We ran PBEsol on Hf2TiZrN4 [P2/m] (remark: without LO-TO splitting) and found that its highest Γ-point phonon frequency is 585 cm⁻¹.
When NaLi2MoF6 [R-3, No. 148] is calculated with MACE-MPA-0 (machine-learned potential) (remark: without LO-TO splitting), the highest Γ-point phonon frequency is 499 cm⁻¹.
We ran PBEsol on AlBAsSb [Pmm2, No. 25] (+0.5% biaxial strain parallel to (001)) (remark: without LO-TO splitting) and found that its highest Γ-point phonon frequency is 553 cm⁻¹.
When ScTaO4 [Cmmm] is calculated with r²SCAN (remark: without LO-TO splitting), the highest Γ-point phonon frequency is 826 cm⁻¹.
When Ge4RuP4 [P1, No. 1] (+3% biaxial strain parallel to (001)) is calculated with r²SCAN (remark: without LO-TO splitting), the highest Γ-point phonon frequency is 399 cm⁻¹.
We ran PBEsol on TiIrRhCu [F-43m, No. 216] (remark: without LO-TO splitting) and found that its highest Γ-point phonon frequency is 220 cm⁻¹.
When scheelite-type BaMoO4 (+1.5% biaxial strain parallel to (001)) is calculated with r²SCAN (remark: without LO-TO splitting), the highest Γ-point phonon frequency is 903 cm⁻¹. In experiments on unstrained BaMoO4 (I41/a), the highest zone-centre phonon is 892 cm⁻¹ (spontaneous Raman).
When ordered Ga0.75Al0.25P0.5Sb0.5 [Cmm2, No. 35] is calculated with SevenNet-0 (machine-learned potential) (remark: without LO-TO splitting), the highest Γ-point phonon frequency is 367 cm⁻¹.
When ordered Cs0.5Rb0.5BrF [I4mm, No. 107] is calculated with r2SCAN+D3(BJ) (remark: without LO-TO splitting), the highest Γ-point phonon frequency is 286 cm⁻¹.
When ScMgPt2Al [I-4m2, No. 119] is calculated with PBEsol (remark: without LO-TO splitting), the highest Γ-point phonon frequency is 411 cm⁻¹.
We ran PBEsol+U+D4 on CaCu2SiSe4 [I-42m, No. 121] (remark: without LO-TO splitting) and found that its highest Γ-point phonon frequency is 419 cm⁻¹.
When ordered Hg0.5Zn0.5Se [P3m1, No. 156] is calculated with r²SCAN (remark: without LO-TO splitting), the highest Γ-point phonon frequency is 223 cm⁻¹.
We ran PBEsol on MnCoZn4 [P4/mmm, No. 123] (remark: without LO-TO splitting) and found that its highest Γ-point phonon frequency is 262 cm⁻¹.
We ran HSE06 on CaCu2SiAs [I4mm, No. 107] (remark: without LO-TO splitting) and found that its highest Γ-point phonon frequency is 380 cm⁻¹.
We ran HISS on Zr2Sn [P6_3/mmc, No. 194] (remark: without LO-TO splitting) and found that its highest Γ-point phonon frequency is 232 cm⁻¹.
We ran PBEsol on Al4N3P [P-43m, No. 215] (external pressure of 16 GPa) (remark: without LO-TO splitting) and found that its highest Γ-point phonon frequency is 652 cm⁻¹.
When AgInGeSe4 [I-4, No. 82] (ε_[001] = +1.5%, uniaxial) is calculated with MACE-MPA-0 (machine-learned potential) (remark: without LO-TO splitting), the highest Γ-point phonon frequency is 233 cm⁻¹.
When InB3P4 [P-4m2, No. 115] is calculated with PBEsol (remark: without LO-TO splitting), the highest Γ-point phonon frequency is 729 cm⁻¹.
When CsMg4PAs2 [P4/mmm] (at 3 GPa) is calculated with r²SCAN (remark: without LO-TO splitting), the highest Γ-point phonon frequency is 340 cm⁻¹.
When Pb3Sn2S4Se [R3m, No. 160] (+1.6% biaxial strain parallel to (0001)) is calculated with r²SCAN (remark: without LO-TO splitting), the highest Γ-point phonon frequency is 229 cm⁻¹.
We ran PET-OMAD-S (machine-learned potential) on YCuSe2 [P3m1, No. 156] (remark: without LO-TO splitting) and found that its highest Γ-point phonon frequency is 221 cm⁻¹.
When Pb5S3Se2 [R-3m] (-4.5% uniaxial strain along [0001]) is calculated with SevenNet-l3i5 (machine-learned potential) (remark: without LO-TO splitting), the highest Γ-point phonon frequency is 221 cm⁻¹.
When Mg3BN3 [P4/mmm, No. 123] is calculated with PET-OMAD-S (machine-learned potential) (remark: without LO-TO splitting), the highest Γ-point phonon frequency is 1740 cm⁻¹.
When PtNi2Cu3 [P-6m2, No. 187] is calculated with r²SCAN (remark: without LO-TO splitting), the highest Γ-point phonon frequency is 280 cm⁻¹.